Calculated properties

Calculations on ceria (CeO2) with r2SCAN+D3 yield an elastic constant C33 of 369 GPa, an elastic constant C44 of 57.7 GPa and an elastic constant C66 of 57.7 GPa. Measurements on it find a C44 of 60 GPa (Brillouin scattering).
Calculations on alpha-ZrCr2 with RPBE yield an elastic constant C33 of 239 GPa, an elastic constant C44 of 59.2 GPa and an elastic constant C66 of 59.2 GPa.
With optB88-vdW, we obtain for CuSe3Br in Pmna, #53 an elastic constant C33 of 57.5 GPa, an elastic constant C44 of 13.9 GPa and an elastic constant C66 of 8.7 GPa.
With DFT (PBE), we obtain for ferroelectric NaNO2 an elastic constant C33 of 56.1 GPa, an elastic constant C44 of 11.8 GPa and an elastic constant C66 of 10.0 GPa.